GW (G0W0 from r²SCAN) gives lithium platinate (C2/m, no. 12) a calculated band gap E_g of 3.92 eV. When Li2PtO3 (C2/m) is measured, the band gap is 2.3 eV (UV-visible reflectance). PET-OMat-S (machine-learned potential) gives V2B (I4/mcm) a G_H of 143.4 GPa, an E_VRH of 354.5 GPa, an elastic stiffness c11 of 417.0 GPa, an elastic stiffness c12 of 92.37 GPa, an elastic stiffness c13 of 170.9 GPa and an elastic stiffness c33 of 314.5 GPa. DFT-LDA predicts that YWN₃ (Pm, no. 6) has a conduction-band effective mass of 0.35 m₀. r²SCAN gives Mn4Fe2GeSi (P-4m2) (at 16 GPa) (remark: doubtful; without LO-TO splitting) a maximum zone-center phonon frequency (no LO-TO splitting) of 392 cm^-1. r²SCAN+D4 predicts that B₃GaP₄ (P3m1, no. 156) (remark: doubtful: it includes the strain energy of another functional's geometry) has a formation energy from the elements of -0.29 eV atom⁻¹. SevenNet-l3i5 (machine-learned potential) gives LiO8 (F222) an average volume per atom of 9.9 Å^3/atom. r²SCAN gives Sn₂GePb₅ (Pm, no. 6) a B_0 of 34 GPa. GGA-PBEsol predicts that RbLaSnBr₆ (P312, no. 149) has a lowest zone-centre optic mode frequency (negative when imaginary) of 13.77 cm^-1, an average electronic part of the relative permittivity of 3.434, a mean long-wavelength refractive index of 1.853 and a birefringence (n_e − n_o) of -0.186. M06-SX predicts that FrNa₂AsSe₄ (I4̄2m, no. 121) has a calculated smallest valence-to-conduction band gap at the same k-point of 2.646 eV. r²SCAN predicts that ordered Rb₀.₅K₀.₅LiS (P4mm, no. 99) has an average volume per atom of 22.6 Å^3/atom. MACE-MPA-0 (machine-learned potential) gives ScTiRuFe (F-43m) an average volume per atom of 15.0 Å^3/atom. HSE gives KRhO2 (P63/mmc) a calculated band gap E_g of 3.23 eV.